DFT results

- Mg-Au-Zn compound MgAuZn₂ (I4̄m2, #119): DFT (r2SCAN) atomic volume 15.9 Å³ per atom
- Ta₂Se (tantalum selenide) (P4/nmm, #129): rVV10 atomic volume 19.8 Å³ per atom; vs observed: volume = 18.67 Å³/atom (diffraction)
- GaAl₂As₃ (gallium aluminum arsenide) (P3m1, #156): DFT-PBEsol atomic volume 23.0 Å³ per atom
- Lu₂S₂Te (Immm, #71): DFT (r2SCAN) atomic volume 28.3 Å³ per atom
- ZrTi₃Si₄O₁₆ (C2, #5): rigid-ion Morse (force field) (remark: doubtful: it relaxed to a cell whose proportions differ from the given one's by over 8%) atomic volume 10.4 Å³ per atom
- GaSbO₄ (C2/m, #12): MACE-MPA-0+D3(BJ) (machine-learned potential) atomic volume 12.6 Å³ per atom
- ordered In₀.₅Al₀.₅N (Pna2₁, #33): DFT-PBEsol atomic volume 12.7 Å³ per atom
- Cd3HgS2Se2 (R3m): Stillinger-Weber (force field) atomic volume 26.3 Å³ per atom
- InAlSbAs (P3m1, #156): DFT-PBEsol atomic volume 28.6 Å³ per atom
- La5PtZn4 (P4/mmm): DFT (r2SCAN) atomic volume 26.1 Å³ per atom
- HfZrSi₂O₈ (I4̄m2, #119): hybrid DFT (HSE06) atomic volume 10.8 Å³ per atom
- ZnBi2F8 (C2/m): DFT-PBEsol atomic volume 14.4 Å³ per atom